Computed values

[r²SCAN+rVV10] MnHgAgI5 (P21, No. 4): largest atomic moment = 4.46 μB, magnetisation = 0.00 T, lead of parallel spins over the best other order = -31 meV per magnetic atom
[r²SCAN+rVV10] PtLaSi (P4/nmm, No. 129): density = 9.52 g/cm³, energy above competing phases = 235 meV/atom, cohesive energy = 6.05 eV/atom, states at Fermi level = 0.50 per eV per atom
[r²SCAN+rVV10] ZrFr2As2 (Ibam, No. 72): density = 5.58 g/cm³, energy above competing phases = -25 meV/atom
[PBE0] MnBeF4 (I41/amd, No. 141): band gap by PBE0 = 7.52 eV
[PBE] P3N5 (Imm2, No. 44): shear modulus = 102 GPa, Young's modulus = 250 GPa
[HSE06] Fe3P2O8 (P21/c, No. 14): largest atomic moment = 3.43 μB, magnetisation = 0.00 T, lead of parallel spins over the best other order = -6 meV per magnetic atom
[r2SCAN] InTlRb2H4 (C2/m, No. 12): magnetic moment = 0.00 μB/atom
[the RPA on formation and cohesion (on PBEsol's orbitals)] CeN (Fm-3m, No. 225): formation energy by the RPA = -1.64 eV per atom [experiment: formation enthalpy = -78 kcal/mol (298 K)]
[r2SCAN] ReBaO3Cl3 (P21, No. 4): magnetic moment = 0.00 μB/atom
[r2SCAN] BIBO (BiB3O6): density = 4.93 g/cm³, energy above competing phases = 6 meV/atom, cohesive energy = 6.05 eV/atom [experiment: density = 4.9 g/cm³]
[r2SCAN] EuOs2P2 (I4/mmm): density = 11.18 g/cm³, cohesive energy = 5.83 eV/atom, states at Fermi level = 0.47 per eV per atom
[r2SCAN] NbRbS2 (P63/mmc, No. 194): volume = 21.2 Å³/atom
[r2SCAN] C14 Co2Ta (P63/mmc, No. 194): magnetic moment = 1.06 μB/atom
[r2SCAN] Y3C4S (P4/mmm): volume = 15.3 Å³/atom
[r²SCAN+rVV10] MoWSi4N8 (P-6m2, No. 187): shear modulus = 85 GPa, Young's modulus = 211 GPa
[r2SCAN] ClF5 (Pnma), no spin: volume = 14.4 Å³/atom
[r²SCAN+rVV10] Pb3ScAl3O14P2 (P321, No. 150): magnetic moment = 0.00 μB/atom
[spin-polarised G0W0@HSE06] Li3Fe5O8 (C2/m), start: HSE06: margin from the conduction edge up to the lowest empty d level by G0W0 from HSE06 = 0.00 eV
[r2SCAN] Ca7La2Os (P-6m2): density = 3.04 g/cm³, cohesive energy = 3.02 eV/atom
[r²SCAN+D4] AlLiSiO4 (I-4, No. 82): volume = 11.3 Å³/atom [experiment: AlLiSiO4 (Pna21): volume = 11.54 Å³/atom (diffraction)]
[r²SCAN+rVV10] RhLiK2Cl6 (C2/m, No. 12): formation energy = -1.75 eV/atom
[r2SCAN] La7Sb3As6 (Fm-3m, No. 225): density = 6.01 g/cm³, energy above competing phases = 152 meV/atom, cohesive energy = 4.70 eV/atom
[PBE] AlY2Si2 (Immm, No. 71): shear modulus = 58 GPa, Young's modulus = 143 GPa
[r²SCAN+D4] As2O3 (P2/c, No. 13): formation energy = -1.02 eV/atom [experiment: As2O3 (phase not stated): formation enthalpy = -657.41 kJ/mol]